Computed values

## δ-TaN
r2SCAN results
volume: 10.6 Å³/atom
lab value: TaN (P6/mmm): volume = 11.28 Å³/atom (diffraction)